Simulation summary

Formula & Space group & Functional & Remark & Result & observed \\
\hline
LiCa6Co(SeO3)8 & I-4 & r2SCAN+U & - & bulk modulus K 46 GPa & - \\
PdInTe4 & Cmcm & r2SCAN+rVV10 & - & formation energy from the elements -0.21 eV per atom & - \\
Dy2Ge3O9 & P-1 & a search for surface states (r2SCAN) & 4f levels left out & calculated total extent of surface states into the band gap 0.55 eV; calculated in-gap extent of occupied surface states above the bulk VBM 0.52 eV; calculated energy depth to which empty surface states extend into the bandgap 0.03 eV & - \\
NaTaSe2(10-12) & P6_3/mmc & DFT-r2SCAN & - & surface energy per unit area 0.63 J m-2 & - \\
rock-salt LaS & - & r2SCAN+rVV10 & - & calculated density 5.63 g cm⁻³; decomposition energy (negative if stable) -146 meV per atom; cohesive energy per atom 6.12 eV per atom; N(EF) 0.57 per eV per atom & density 5.61 g/cm³ (cubic, 298 K), cohesive energy 281.16 kcal/mol \\
AgSnF6 & P-1 & r2SCAN+rVV10 & - & formation energy from the elements -2.20 eV per atom & - \\
CaMg(AsO4)(OH) & P2_12_12_1 & DFT-HSE06 & - & calculated minimum vertical gap between the valence and conduction bands 5.97 eV & - \\
Ta3S2 & I4/mmm & r2SCAN+D4 & - & cell volume per atom 17.6 Å^3/atom & Ta3S2 (Aem2): volume 18.05 Å³/atom (diffraction) \\
1T-VS2 & P-3m1 & r2SCAN+rVV10 & - & exfoliation energy per unit area 23.5 meV/Å^2; exfoliation energy E_exf (dispersion term omitted) 5.3 meV/Å^2 & - \\
Sn28O41Se & P1 & rev-vdW-DF2 & - & formation energy from the elements -1.55 eV per atom & - \\
BaAuSb & P63/mmc & r2SCAN+rVV10 & - & shear modulus 31 GPa; tensile modulus 79 GPa & - \\
CaHgTe2 & C2/m & r2SCAN+rVV10 & - & bulk modulus K 23 GPa & - \\
Ni3Sn4 & C2/m & DFT-r2SCAN & - & shear modulus 55 GPa; tensile modulus 143 GPa & shear modulus 45 GPa, Young's modulus 118.4 GPa (polycrystal, ultrasonic pulse-echo) \\
orthorhombic YF3 & Pnma & DFT-HSE06 & - & calculated minimum vertical gap between the valence and conduction bands 10.34 eV & - \\
Zr15Co13Bi15 & R3m & DFT-r2SCAN & - & calculated density 9.95 g cm⁻³; decomposition energy (negative if stable) 11 meV per atom; cohesive energy per atom 4.62 eV per atom; N(EF) 0.04 per eV per atom & - \\
RuOsSi4 & Cm & DFT-HSE06 & - & calculated energy gap 0.18 eV & - \\
MgAl2O4 & Pnma & DFT-r2SCAN & - & shear modulus 94 GPa; tensile modulus 235 GPa & MgAl2O4 (spinel, Fd-3m): shear modulus 108 GPa (single crystal, 298 K, Hill average from single-crystal elastic constants), Young's modulus 237.9 GPa (ceramic, about 5% porosity) \\
chalcopyrite LiGaTe2 & - & DFT-HSE06 & - & calculated energy gap 2.52 eV & band gap 2.31 eV (chalcopyrite) \\
MgTiPt2(100) & I4/mmm & DFT-r2SCAN & - & surface energy per unit area 1.71 J m-2 & - \\
Sc3SbSe6 & C2/m & r2SCAN+rVV10 & - & formation energy from the elements -1.50 eV per atom & - \\
Ni3Pt8Be & P-3m1 & DFT-r2SCAN & - & calculated density 17.34 g cm⁻³; decomposition energy (negative if stable) 48 meV per atom; cohesive energy per atom 5.47 eV per atom; N(EF) 0.49 per eV per atom & - \\
Fe3Co4Al & P4/mmm & DFT-r2SCAN & - & formation energy from the elements -0.31 eV per atom & - \\
Cs6AlSb3 & P63/mmc & r2SCANh & - & cell volume per atom 45.8 Å^3/atom & Cs6AlSb3 (P21/m): volume 44.02 Å³/atom (diffraction) \\
Hf5Hg3N3 & P3m1 & DFT-r2SCAN & - & shear modulus 69 GPa; tensile modulus 180 GPa & - \\